Calculated properties

When Mg2ZnO3 [I4/mmm] (-1.6% strain applied along the [001] axis) is calculated with HSEsol, the calculated bandgap energy is 4.31 eV.
When ordered TaAs0.25P0.75 [Cm] is calculated with r2SCAN meta-GGA, the calculated bandgap energy is 0.00 eV.
When MgCdSTe [P3m1] (under uniaxial strain of +1% in the [0001] direction, other dimensions fixed) is calculated with optPBE-vdW, the calculated bandgap energy is 0.61 eV.
When La3Bi6SbAs2 [C2/m] (biaxially strained by -0.5% in the (010) plane) is calculated with HISS+SOC, the calculated bandgap energy is 0.00 eV.
We ran DD-PBE0 on AlNbO4 (aluminum orthoniobate) [Cmmm] (+1.5% strain applied along the [100] axis) and found that its calculated bandgap energy is 3.24 eV.
We ran PBEsol+D3(BJ) on MgZnSi2Sb3P [P1] (-1.6% strain applied along the [001] axis) and found that its calculated bandgap energy is 0.50 eV.
When zircon (ZrSiO4) (ε_biax = +4.5% in the (110) plane, all other strains zero) is calculated with r2SCAN meta-GGA, the calculated bandgap energy is 4.66 eV. Experimentally, unstrained ZrSiO4 (I41/amd) has a band gap of 7.1 eV (estimate from synchrotron-excited luminescence spectra).
We ran HSE12s on B20 RuGe [P213] (-1% uniaxial strain along [111]) and found that its calculated bandgap energy is 0.60 eV. In experiments on unstrained RuGe (B20 cubic, P213), the band gap is 0.15 eV (ceramic, electrical resistivity).
When CsLiHgSe2 [I-4m2] is calculated with LAK, the calculated bandgap energy is 1.35 eV.
When LaZnSbN [R3m] is calculated with r2SCAN meta-GGA, the calculated bandgap energy is 0.00 eV.
We ran HSE06 hybrid DFT on K3Sb (tripotassium antimonide) [P63/mmc] and found that its calculated bandgap energy is 0.92 eV. In experiments on it, the band gap is 1.1 eV (hexagonal, n-type photocathode).
We ran BEEF-vdW on Hf2V2C3N [Pmmm] and found that its calculated bandgap energy is 0.00 eV.
When BaMgTe2 [R-3m] is calculated with r2SCAN0, the calculated bandgap energy is 2.95 eV.
We ran HSE06 hybrid DFT on TiOs2Sn [Fm-3m] (on the lattice of TiOs2Ge) (remark: doubtful) and found that its calculated bandgap energy is 0.51 eV.
When KNaCu2Se2 [P-3m1] (biaxially strained by -1% in the (0001) plane) is calculated with mTASK, the calculated bandgap energy is 1.59 eV.
We ran r2SCAN meta-GGA on KRbMg3GeP4 [P2] and found that its calculated bandgap energy is 1.17 eV.